Q: What does r2SCAN+rVV10 give for Cu2Hg2SiSe5 (space group C2221)?
A: The volume per atom is 23.1 Å^3/atom.

Task: estimate the r2SCAN+rVV10 result for WCu3As4 (space group Cm).
Answer: volume per atom 16.6 Å^3/atom

Q: What does r2SCAN meta-GGA give for dhcp lanthanum metal (space group P63/mmc)?
A: The volume per atom is 37.3 Å^3/atom.
Experimentally, it has a volume of 37.42 Å³/atom (diffraction).

Q: What does r2SCAN meta-GGA give for Ca3Co5AlSi6 (space group Imm2)?
A: The volume per atom is 15.3 Å^3/atom.

Task: estimate the r2SCAN meta-GGA result for Lu4O5 (space group I4cm).
Answer: volume per atom 15.5 Å^3/atom

Q: What does r2SCAN meta-GGA give for ordered FeSn0.5Ge0.5 (space group P3m1)?
A: The volume per atom is 19.1 Å^3/atom.

Task: estimate the r2SCAN meta-GGA result for VCo3Be2 (space group Cmcm).
Answer: volume per atom 9.6 Å^3/atom

Task: estimate the r2SCAN meta-GGA result for AuGaAl (space group R-3m).
Answer: volume per atom 18.3 Å^3/atom

Task: estimate the r2SCAN+U result for Mn2Rh2S5 (space group P3m1).
Answer: volume per atom 18.1 Å^3/atom

Task: estimate the r2SCAN meta-GGA result for La2ZnO4 (space group P4/nmm).
Answer: volume per atom 14.4 Å^3/atom

Task: estimate the r2SCAN+rVV10 result for AlSn2Bi (space group P3m1).
Answer: volume per atom 33.5 Å^3/atom

Task: estimate the vdW-DF3-opt2 result for AgSbTeS (space group C2/m).
Answer: volume per atom 27.4 Å^3/atom